Simulation summary

Ru3Ag2Ni7 in P3m1
functional: SevenNet-0 (machine-learned potential)
incompressibility: 197 GPa

TlInB₂O₆ in R3̄, ε_biax = -1% in the (112̄0) plane
functional: GGA-PBEsol
CBM effective mass: 0.44 mₑ

HgAl₂Po₄ in I4̄, ε_biax = +1% in the (001) plane
functional: r²SCAN
theoretical VBM–CBM gap: 0.60 eV

Pb₂SeS in P4/mmm, sheared by +1.5% between the [001] and [110] axes
functional: HSE
theoretical minimum direct band gap: 0.671 eV
strain energy per atom: 0.394 meV per atom
tangential stress: 0.300 GPa
experimental value: unstrained PbS0.5Se0.5 (alloy, Fm-3m): band gap 0.33 eV (300 K)

Sn3Pb3STe5 in Cm
functional: HSE
theoretical minimum direct band gap: 0.582 eV

CuCdHgGaTe₄ in I4̄
functional: HSE
theoretical minimum direct band gap: 0.913 eV

TiAg₂Al in P4/mmm
functional: r²SCAN
atomic volume: 16.6 Å^3/atom

C₄H₆N₆O₃ in C2/c, pressure: 1 GPa
functional: rVV10
remark: doubtful
directional harmonic mean hole mass ⟨1/mh*⟩⁻¹: 5.579 mₑ

Na₅AgAs₂S₈ in Pm, -1.5% [010] uniaxial strain
functional: GGA-PBEsol
directional harmonic mean hole mass ⟨1/mh*⟩⁻¹: 1.175 mₑ
strain energy per atom: 0.699 meV per atom
uniaxial stress (+ tensile, − compressive): -0.506 GPa

VTaSiC₃ in P3m1
functional: mBEEF
atomic volume: 11.9 Å^3/atom

CoO in P6₃mc
functional: HSE
remark: not the ground state
net magnetization: 1.50 μB per atom

BaFe₂Se₄ in I4/m, ε_biax = +1.5% in the (001) plane
functional: r2SCAN+rVV10
remark: not the ground state
net magnetization: 0.86 μB per atom